Simulation summary

formula  space group  system  method  remark  result  experimental value
PtZnLa2O6  R-3  -  DD-RSH-CAM  -  calculated minimum direct band gap 4.418 eV  -
ZnBe2Mg2Te5  R3m  at a pressure of 0.5 GPa  r²SCAN  -  length of lattice vector a 3.980 angstrom; unit-cell edge length c 49.85 angstrom; density 5.611 g/cm3; mean nearest-neighbour (NN) spacing 2.785 angstrom; minimum first-shell distance around Mg 2.901 angstrom; longest Mg bond length in the first coordination shell 2.966 angstrom  -
SrMnNiGa2  C2  -  HISS  -  calculated E_gap 0.00 eV  -
titanium monoselenide  Pnma  ε_[001] = -0.8%, uniaxial  r²SCAN  -  length of lattice vector a 6.490 angstrom; length of lattice vector b 3.482 angstrom; unit-cell edge length c 6.188 angstrom; density 6.024 g/cm3; mean nearest-neighbour (NN) spacing 2.534 angstrom; minimum first-shell distance around Se 2.534 angstrom  TiSe (Pnma): a = 6.462, b = 3.494, c = 6.222 Å (diffraction, on the paper's own axes)
InCu3O6  Cmmm  -  BEEF-vdW  -  magnetic moment per atom 0.21 Bohr magnetons per atom  -
In8As3Sb5  C222  -  SevenNet-l3i5 (machine-learned potential)  -  ΔEf 0.01 eV per atom  -
LiRbSe  P4/nmm  -  PBEsol  -  average volume per atom 25.8 A^3/atom  -
SnMg6SiNF  F-43m  -  HSE06  without LO-TO splitting  maximum zone-center phonon frequency (no LO-TO splitting) 547 cm-1  -
Rh2MnY  Pmmm  -  PBEsol  -  ΔEf -0.39 eV per atom  -
In4RhLa2Ge2  I4/mmm  -  HSE06  -  mean density of states in a window of roughly ±0.2 eV centred on EF 0.321 states/eV per atom  -
Hf2Pt2Co2ZnGa  P-4m2  at 3 GPa  r²SCAN  doubtful  average volume per atom 14.9 A^3/atom  -
SnVO4  Pmn2_1  -  HSE06  -  ΔEf -2.02 eV per atom  -
TiHfN2  Pmmn  -  PET-OMat-S (machine-learned potential)  -  ΔEf -1.79 eV per atom  -
ScTiNi4Al2  P-6m2  -  SevenNet-l3i5 (machine-learned potential)  -  ΔEf -0.62 eV per atom  -
Ga2Pt2ScSr  P-3m1  -  vdW-DF2  -  bulk modulus 69 GPa  -
Zr2Ta2S6TeSe  Cm  lattice parameters set to Ta2Pt2S6TeSe values  r²SCAN  -  mean nearest-neighbour (NN) spacing 2.510 angstrom; d_avg (Zr site to first-shell neighbours) 2.702 angstrom  -